{"compound": "ordered Hf₀.₅Ti₀.₅O₂", "space_group": "Pmn2₁, No. 31", "method": "MACE-MPA-0 (machine-learned potential)", "volume [Å³/atom]": 19.2}
{"compound": "SnGeSi₂O₈", "space_group": "P1, No. 1", "method": "DFT (r2SCAN)", "volume [Å³/atom]": 17.7}
{"compound": "HgSO4", "space_group": "Pmn21", "method": "SevenNet-l3i5 (machine-learned potential)", "volume [Å³/atom]": 13.7, "measured": "volume = 12.65 Å³/atom (diffraction)"}
{"compound": "Sr4Zr3SnO12", "space_group": "P4/m", "method": "DFT-PBE", "volume [Å³/atom]": 14.1}
{"compound": "Zn2CdSb2P4", "space_group": "P-42m", "method": "optB88-vdW", "volume [Å³/atom]": 25.7}
{"compound": "Sr4BiSb", "space_group": "I4mm", "method": "DFT-PBEsol", "volume [Å³/atom]": 37.1}
{"compound": "Ca₄SnPbO₈", "space_group": "P2/m, No. 10", "method": "MACE-MPA-0 (machine-learned potential)", "volume [Å³/atom]": 13.9}
{"compound": "zinc-blende SiGe", "space_group": "F-43m", "method": "revPBE", "volume [Å³/atom]": 22.8}
{"compound": "SrAu2", "space_group": "P6/mmm", "method": "SevenNet-l3i5 (machine-learned potential)", "volume [Å³/atom]": 26.3, "measured": "SrAu2 (Imma): volume = 24.15 Å³/atom (diffraction)"}
{"compound": "NbAsP", "space_group": "C2/m", "method": "DFT (r2SCAN)", "volume [Å³/atom]": 17.0}
{"compound": "KNi₂S₂", "space_group": "I4/mmm, No. 139", "method": "DFT-PBE", "volume [Å³/atom]": 18.4, "measured": "volume = 18.44 Å³/atom (diffraction)"}
{"compound": "Sc₄O₃Se₂S", "space_group": "C2, No. 5", "method": "MACE-MPA-0 (machine-learned potential)", "volume [Å³/atom]": 17.0}
{"compound": "WAsI", "space_group": "Pm, No. 6", "method": "rev-vdW-DF2", "volume [Å³/atom]": 23.4}
{"compound": "Sc₂InN₃", "space_group": "C2/m, No. 12", "method": "DFT-PBEsol", "volume [Å³/atom]": 11.6}
{"compound": "Au₃PS₃", "space_group": "R3c, No. 161", "method": "AM05", "volume [Å³/atom]": 21.0}
{"compound": "HfGeSi₄N₈", "space_group": "R3m, No. 160", "method": "DFT (LDA)", "volume [Å³/atom]": 9.3}